Computed values

DFT-HSE06 predicts that CaHgZnSi2 [I-4m2] has an electronic DOS in a window of about ±0.2 eV centered on the Fermi energy of 0.163 states/eV per atom.
HLE17 predicts that intermetallic CoNi5 [No. 189] has a net magnetic moment μ of 0.78 μB per atom.
DFT-r2SCAN gives PbSn2ZnTe4 [P4mm] a V/N of 31.3 A^3/atom.
HISS gives ordered HgSe0.125Te0.875 [No. 25] a V/N of 33.8 A^3/atom.
PBEsol+DMFT gives TaMo2B2 (tantalum molybdenum boride) [No. 127] (biaxially strained by +2.4% in the (001) plane) a largest persistent d-electron local moment in the paramagnet of 0.036 μB, a largest equal-time local magnetic moment of any d shell of 1.714 μB and a m*/m_band of 1.062.
BLYP predicts that intermetallic IrSn2 [No. 225] has a calculated band gap E_g of 0.00 eV. Experimentally, IrSn2 (Fm-3m) has a band gap of 0 eV (a metal, no gap).
PET-OMat-S (machine-learned potential) predicts that La4Ti3O12 (lanthanum titanium oxide) [No. 148] has a V/N of 12.6 A^3/atom. Experiment gives La4Ti3O12 (R-3) a volume of 12.33 Å³/atom (diffraction).
PBEsol+DMFT predicts that ZrMnO4 (zirconium manganese oxide) [No. 14] (lattice fixed to that of TiMnO4) has a largest persistent d-electron local moment in the paramagnet of 2.877 μB and a largest equal-time local magnetic moment of any d shell of 3.086 μB.
DFT-HSE06 gives VNiAs (vanadium nickel arsenide) [No. 62] (+3% strain along [100], no Poisson relaxation) a calculated band gap E_g of 0.00 eV.
DFT (LDA) predicts that TiMo3Se2Te6 [No. 156] (lattice fixed to that of ZrMo3Se2Te6) has an electronic DOS in a window of about ±0.4 eV centered on the Fermi energy of 0.269 states/eV per atom.
N12 gives Bi3As5Te6 [No. 6] a V/N of 29.3 A^3/atom.
MACE-MPA-0 (machine-learned potential) predicts that Ba2Au2AsSb [No. 187] has a V/N of 29.9 A^3/atom.
DFT-PBEsol gives intermetallic RhIn3 [No. 136] a calculated band gap E_g of 0.00 eV.
DFT (LDA) predicts that BaCaSnBiO6 [No. 216] (P = 3 GPa) has an electronic DOS in a window of about ±0.2 eV centered on the Fermi energy of 0.102 states/eV per atom.
SOGGA gives intermetallic MgNi2Ga [No. 131] a ΔH_f of -0.32 eV/atom.
DFT-r2SCAN predicts that intermetallic RbK4CuBi2 [No. 166] has a C13 of 4.33 GPa, a C33 of 39.28 GPa, a C44 of 0.69 GPa and a polycrystalline Poisson's ratio ν (Hill average) of 0.372.